{"formula": "BaGeAs₂O₈", "sg": "No. 12", "case": "biaxially strained by +0.8% in the (001) plane", "xc": "v2-sregTM", "calculated smallest direct gap [eV]": 3.344}
{"formula": "K₂PdS₂", "sg": "No. 36", "xc": "revPBE0", "calculated smallest direct gap [eV]": 3.502, "median optical transition energy [eV]": 7.127}
{"formula": "NaNbWO6", "sg": "P-421m", "xc": "DD-r²SCANH", "calculated smallest direct gap [eV]": 4.539, "median optical transition energy [eV]": 8.421}
{"formula": "ordered Sn₀.₂₅Ge₀.₇₅Te", "sg": "No. 166", "xc": "PBEsol+SOC", "remark": "doubtful: the gap is so narrow that the bands may be crossed or inverted", "calculated smallest direct gap [eV]": 0.043}
{"formula": "C₅Br₈F₄N₂O", "sg": "No. 15", "xc": "rVV10", "calculated smallest direct gap [eV]": 2.304}
{"formula": "ordered Ba₀.₅Sr₀.₅Se₀.₇₅Te₀.₂₅", "sg": "No. 139", "case": "2 GPa", "xc": "B1WC", "calculated smallest direct gap [eV]": 2.569}
{"formula": "C₅H₅Cl₃Ti", "sg": "No. 11", "case": "1.5 GPa", "xc": "HSE06+D3", "calculated smallest direct gap [eV]": 3.823, "directionally averaged hole effective mass (harmonic mean) [m₀]": 3.949}
{"formula": "AuGaCl4", "sg": "I-4", "xc": "HSE06", "calculated smallest direct gap [eV]": 3.751}
{"formula": "Cd7HgSe7Te", "sg": "P3m1", "xc": "HSE06", "calculated smallest direct gap [eV]": 0.636}
{"formula": "C9H8ClNO3", "sg": "P-1", "case": "at 1.5 GPa", "xc": "GW (G0W0 from r²SCAN)", "calculated smallest direct gap [eV]": 5.547}
{"formula": "barium dititanate (BaTi₂O₅)", "sg": "No. 62", "case": "+1.5% equibiaxial strain in (100), other strain components zero", "xc": "GW (G0W0 from r²SCAN)", "calculated smallest direct gap [eV]": 5.033}
{"formula": "Zn₃GeS₄", "sg": "No. 25", "xc": "HISS", "calculated smallest direct gap [eV]": 2.658, "directionally averaged hole effective mass (harmonic mean) [m₀]": 0.745}
{"formula": "C₁₁H₈BrN₃O", "sg": "No. 2", "case": "4 GPa", "xc": "HSE06+D3", "calculated smallest direct gap [eV]": 3.070}
{"formula": "zinc metaborate (ZnB₂O₄)", "sg": "No. 87", "xc": "HSE06", "calculated smallest direct gap [eV]": 6.084, "directionally averaged hole effective mass (harmonic mean) [m₀]": 2.793}
{"formula": "Ag₂CdGeS₂Se₂", "sg": "No. 42", "xc": "HISS+SOC", "calculated smallest direct gap [eV]": 1.538}
{"formula": "HfSe3", "sg": "P21/m", "case": "-0.75% uniaxial strain along [010]", "xc": "mBEEF", "calculated smallest direct gap [eV]": 0.977}
{"formula": "In₃Ga₄P₆As", "sg": "No. 160", "case": "biaxially strained by +3% in the (0001) plane", "xc": "HSE06", "calculated smallest direct gap [eV]": 1.115, "energy difference ΔE with respect to the unstrained lattice [meV atom⁻¹]": 20.73, "average in-plane stress (σxx + σyy)/2 (tensile > 0) [GPa]": 4.631}
{"formula": "silver thiophosphate (Ag₃PS₄)", "sg": "No. 31", "xc": "B3LYP", "calculated smallest direct gap [eV]": 2.585, "experiment": "band gap 2.43 eV (powder, diffuse reflectance)"}
{"formula": "C14H10N4O4", "sg": "P-1", "case": "at 1 GPa", "xc": "HSE06+D3", "calculated smallest direct gap [eV]": 4.213}
{"formula": "C₁₈H₁₆N₄O₂", "sg": "No. 2", "xc": "GLLB-SC", "calculated smallest direct gap [eV]": 2.435}
{"formula": "C₁₈Br₂F₁₀N₂S₂", "sg": "No. 14", "case": "2 GPa", "xc": "rVV10", "calculated smallest direct gap [eV]": 1.824}
{"formula": "PbSb2O6", "sg": "P-31m", "xc": "LDA", "calculated smallest direct gap [eV]": 2.278}
{"formula": "BaAgAsS₄", "sg": "No. 82", "xc": "HSE06", "calculated smallest direct gap [eV]": 3.033}
{"formula": "CuAgGeS₃", "sg": "No. 8", "case": "biaxially strained by -1.5% in the (001) plane", "xc": "HSEsol", "calculated smallest direct gap [eV]": 0.667}
{"formula": "Cs2NiTeO6", "sg": "P-3m1", "xc": "GW (G0W0 from r²SCAN)", "calculated smallest direct gap [eV]": 4.080}
{"formula": "Sr₄Sb₂Se", "sg": "No. 139", "xc": "HSEsol", "calculated smallest direct gap [eV]": 1.160}
{"formula": "La₃YLu₂O₉", "sg": "No. 156", "case": "uniaxial strain ∥ [0001]: +1.5%", "xc": "HSE06", "calculated smallest direct gap [eV]": 5.557, "energy difference ΔE with respect to the unstrained lattice [meV atom⁻¹]": 1.044, "uniaxial tensile stress (negative in compression) [GPa]": 1.622}
{"formula": "Mg2AgF5", "sg": "Cmcm", "case": "-2% biaxial strain in the (001) plane", "xc": "r2SCAN", "calculated smallest direct gap [eV]": 2.792}
{"formula": "CAtN", "sg": "No. 160", "xc": "LDA", "calculated smallest direct gap [eV]": 3.904}
{"formula": "ordered Sc₀.₂₅Ga₀.₅Al₀.₂₅N", "sg": "No. 6", "xc": "PBE0", "calculated smallest direct gap [eV]": 4.716}
{"formula": "CuGa4AlTe8", "sg": "P-42m", "xc": "HSE06", "calculated smallest direct gap [eV]": 0.821}
{"formula": "CaPAsO₆", "sg": "No. 149", "xc": "HSE12", "calculated smallest direct gap [eV]": 7.319}